Simulation summary

Compound & Space group & System & Functional & Volume per atom [Å³/atom] & experiment \\
\hline
TiZrSr2O6 & #123 & P = 2 GPa & LDA & 12.5 & - \\
rhombohedral dibismuth triselenide & #166 & (0001) plane strained biaxially by -1% & GFN1-xTB (tight binding) & 25.5 & unstrained Bi2Se3 (R-3m): volume 28.38 Å³/atom (diffraction) \\
AlGa2Y2N5 & #166 & - & GGA-PBEsol & 11.1 & - \\
Cd2ZrSiO6 & Fm-3m & - & MACE-MPA-0 (machine-learned potential) & 11.6 & - \\
CuV2Si4 & #63 & - & GGA-PBE & 13.0 & - \\
HfSn3O8 & Pmmm & - & MACE-MPA-0 (machine-learned potential) & 11.0 & - \\
La2O2Se (lanthanum oxyselenide) & #164 & (0001) plane strained biaxially by -1% & GGA-PBE & 20.6 & unstrained La2O2Se (P-3m1): volume 20.44 Å³/atom (diffraction) \\
CuInSnO4 & Pmc21 & at 10 GPa & r²SCAN & 11.2 & - \\
wurtzite zinc monoselenide & - & - & PW91 & 23.5 & volume 22.39 Å³/atom (diffraction) \\
Mo & Im-3m & at 20 GPa & r2SCAN+rVV10 & 14.6 & Mo (Im-3m) at ambient pressure: volume 15.57 Å³/atom (diffraction) \\
Cd7HgS8 & Cm & - & Stillinger-Weber (force field) & 24.9 & - \\
MgSiO3 (magnesium metasilicate) & #12 & +1.5% axial strain in the [010] direction & rigid-ion Morse (force field) & 10.2 & unstrained MgSiO3 (Pbca): volume 10.41 Å³/atom (diffraction) \\
MoWS4 & #187 & P = 1.5 GPa & LDA & 16.6 & - \\
CsSrBr3 & Pnma & - & MACE-MPA-0 (machine-learned potential) & 41.7 & - \\
ZnSnO3 (zinc tin trioxide) & #12 & -2% axial strain in the [010] direction & rigid-ion Morse (force field) & 12.0 & - \\
Al4NPAs2 & #82 & - & r²SCAN & 18.3 & - \\